Computed values

SevenNet-l3i5 (machine-learned potential) run on trigonal hafnium zirconium tungsten nitride HfZrWN3 in P3m1, No. 156 finished: cell volume per atom = 11.5 Å^3/atom
DFT (PBEsol) run on trigonal ordered Mg0.25Cd0.25Zn0.5O in P3m1, No. 156, under biaxial strain of +2% in the (11-20) plane finished: m_e* = 0.15 mₑ
DFT (PBEsol) run on tetragonal titanium dioxide (TiO2) in P42/nmc, No. 137 finished: cell volume per atom = 9.7 Å^3/atom [observed: TiO2 (P42/mnm): volume 10.41 Å³/atom (diffraction)]
DFT (PBEsol) run on cristobalite-type boron phosphate, under biaxial strain of -0.8% in the (001) plane finished: m_e* = 0.57 mₑ
DFT (PBE) run on tetragonal barium aluminum vanadium selenide Ba2AlVSe6 in P4/mmm, No. 123 finished: cell volume per atom = 25.7 Å^3/atom
AM05 run on rhombohedral ordered Mg0.2Zn0.8S0.6Se0.4 in R3m, No. 160, uniaxial strain ∥ [1-100]: +2.4%, transverse dimensions constant finished: calculated direct band gap = 1.540 eV
DFT (PBEsol) run on Sr2TiNbO6 in P4/mmm, -1.6% uniaxial strain along [001] finished: calculated band gap = 0.00 eV
r2SCAN meta-GGA run on ordered Hf0.5Ti0.5STe0.25Se0.75, isolated sheet, uniaxial strain ε_xx = -1.5%, x ∥ shortest lattice vector (remark: doubtful: the gap is so narrow that the bands may be crossed or inverted) finished: calculated direct band gap = 0.140 eV